Crystal & Space group & System & Functional & Result & expt. \\
\hline
ordered Ba$_{0.5}$Sr$_{1.5}$Zn & P4mm, No. 99 & +1% uniaxial strain along [001] & v2-sregTM & DOS within ~0.2 eV of E$_{F}$ 0.880 states/eV per atom & - \\
Cd$_{4}$LaY & F-43m, No. 216 & on the lattice of Mg4LaY & HSE06 & DOS within ~0.2 eV of E$_{F}$ 0.651 states/eV per atom & - \\
PdAg7 & Fm-3m & - & SG4 & DOS within ~0.2 eV of E$_{F}$ 0.244 states/eV per atom & - \\
CrB4 & Immm & +1.6% biaxial strain in the (001) plane, other dimensions held & vdW-DF3-opt1 & DOS within ~0.2 eV of E$_{F}$ 0.133 states/eV per atom; strain energy 7.429 meV atom⁻¹; mean in-plane stress σ$_{∥}$ (positive = tensile) 9.767 GPa & - \\
HfFeGa$_{5}$ & P4/mmm, No. 123 & -1.2% uniaxial strain along [100] & PBEsol & DOS within ~0.2 eV of E$_{F}$ 0.364 states/eV per atom; strain energy 1.337 meV atom⁻¹; σ (uniaxial, tension positive) -2.367 GPa & - \\
CoCuIn3 & P3m1 & +1% biaxial strain in the (11-20) plane & HSE06 & DOS within ~0.2 eV of E$_{F}$ 0.302 states/eV per atom & - \\
Sr$_{2}$Mn$_{3}$As$_{2}$O$_{2}$ & I-4m2, No. 119 & on the lattice of Ba2Mn3As2O2 & r2SCAN & DOS within ~0.2 eV of E$_{F}$ 0.213 states/eV per atom; degree of spin polarisation around E$_{F}$ -18.06 %; maximum atom-resolved spin moment 4.167 μB & unstrained Sr2Mn3As2O2 (I4/mmm): ordered moment 3.5 μB (for Mn, 4 K, neutron powder diffraction) \\
Pt$_{6}$AuAs & Fm-3m, No. 225 & on the lattice of Pt6AuSb & r2SCAN & DOS within ~0.2 eV of E$_{F}$ 0.962 states/eV per atom & - \\
ordered Ba$_{0.5}$Sr$_{0.5}$ & P-3m1, No. 164 & - & HSE06 & DOS within ~0.2 eV of E$_{F}$ 1.265 states/eV per atom; mean carrier speed at the Fermi energy 2.295 10⁵ m/s & - \\
ZrTaAlC & P6$_{3}$mc, No. 186 & - & PBEsol & DOS within ~0.2 eV of E$_{F}$ 0.318 states/eV per atom; Hill shear modulus 117.8 GPa; E$_{Hill}$ 286.5 GPa; c$_{11}$ 326.8 GPa; c$_{12}$ 85.37 GPa; c$_{13}$ 103.7 GPa & - \\
TiNbCN & Pmm2, No. 25 & - & r2SCAN & DOS within ~0.2 eV of E$_{F}$ 0.649 states/eV per atom; mean carrier speed at the Fermi energy 2.772 10⁵ m/s; orientationally averaged unscreened plasma frequency 3.805 eV; directionally averaged resistivity–mean free path product 11.42 10⁻¹⁶ Ω m² & - \\
TiIrRuSn & I-4m2 & - & AM05 & DOS within ~0.2 eV of E$_{F}$ 0.311 states/eV per atom; mean carrier speed at the Fermi energy 5.928 10⁵ m/s & - \\
Sc$_{2}$AsTe & P6$_{3}$/mmc, No. 194 & -3% biaxial strain in the (0001) plane & r2SCAN+D3(BJ)-ATM & DOS within ~0.2 eV of E$_{F}$ 0.498 states/eV per atom; strain energy 18.99 meV atom⁻¹; mean in-plane stress σ$_{∥}$ (positive = tensile) -4.700 GPa & - \\
YNi$_{4}$Sn & Cmmm, No. 65 & - & optB88-vdW & DOS within ~0.2 eV of E$_{F}$ 0.764 states/eV per atom & - \\
Lu$_{3}$GeS$_{2}$ & P-3m1, No. 164 & - & SG4 & DOS within ~0.2 eV of E$_{F}$ 0.339 states/eV per atom & - \\
AlZn$_{3}$ & R-3m, No. 166 & -1.5% biaxial strain in the (0001) plane & MS2 & DOS within ~0.2 eV of E$_{F}$ 0.294 states/eV per atom & - \\